Computed values

According to HSE06, LiTaB2O6 in #148 has a net magnetic moment μ of 0.00 Bohr magnetons per atom.
According to r2SCAN, the (101) surface of W24N47Br in P1 has a surface energy γ of 1.24 J/m2.
At the GW (G0W0@r2SCAN) level, GaDy3O6 in #36 (remark: 4f levels left out) shows a calculated E_gap of 5.94 eV.
According to a learned potential, on a structure that the potential relaxed and DFT didn't, Sc2ZrGe5Te in Pmmn has a V_MLIP (MLIP-relaxed geometry, not DFT-relaxed) of 19.12 Å³ per atom, a MLIP formation energy (MLIP-relaxed structure, no DFT relaxation) of -0.680 eV/atom and a ML-potential decomposition energy (negative if stable, structure relaxed by the potential and not by DFT) of 52 meV/atom.
According to HSE06, InGaO3 in R-3 has a formation enthalpy of -1.75 eV/atom.
At the r2SCAN level, In6Zr9N13 in R3m shows a K_0 of 119 GPa.
According to r2SCAN, the CdMg2As2(011) surface in #73 has a surface energy γ of 0.65 J/m2.
At the r2SCAN level, ScVO4 in P-1 shows an atomic volume of 14.2 Å³ per atom. As measured, ScVO4 (I41/amd) has a volume of 11.72 Å³/atom (diffraction).
At the r2SCAN+rVV10 level, the Cu3TlS2(0001) surface in #164 shows an ionisation energy of 4.57 eV.
At the HSE06 level, MgIn2O4 in P4122 shows a calculated direct band gap of 3.07 eV and a calculated electronic band gap E_g with SOC included of 3.05 eV.
According to r2SCAN, VNb4S4 in #12 has a net magnetic moment μ of 0.00 Bohr magnetons per atom.
At the r2SCAN level, Ir3O7 in P21/c shows a K_0 of 209 GPa.
According to r2SCAN, the ThAl2SrO6(101) surface in #123 has a surface energy γ of 1.61 J/m2.
According to r2SCAN, Th2TiC2Se2 in I4/mmm (face: (0 0 1)) has a mean specific surface energy of the Wulff polyhedron of 0.57 J/m2, a surface area fraction of the dominant form on the equilibrium crystal shape of 67 %, a flatness of the equilibrium crystal shape of 3.81, a Wulff shape elongation of 1, an ECS sphericity of 0.67 and a 5 nm particle formation energy of -1.166 eV/atom.
At the r2SCAN level, corundum-type titanium sesquioxide in #167 shows a mean specific surface energy of the Wulff polyhedron of 1.37 J/m2, a surface area fraction of the dominant form on the equilibrium crystal shape of 62 %, a flatness of the equilibrium crystal shape of 1, a Wulff shape elongation of 1.17, an ECS sphericity of 0.91 and a 5 nm particle formation energy of -3.048 eV/atom.
At the r2SCAN+rVV10 level, PbSr7S8 in #225 shows a mass density of 4.12 g cm⁻³, a formation energy ΔE_cp relative to the most competing phases of 5 meV/atom and a cohesion energy of 4.84 eV/atom.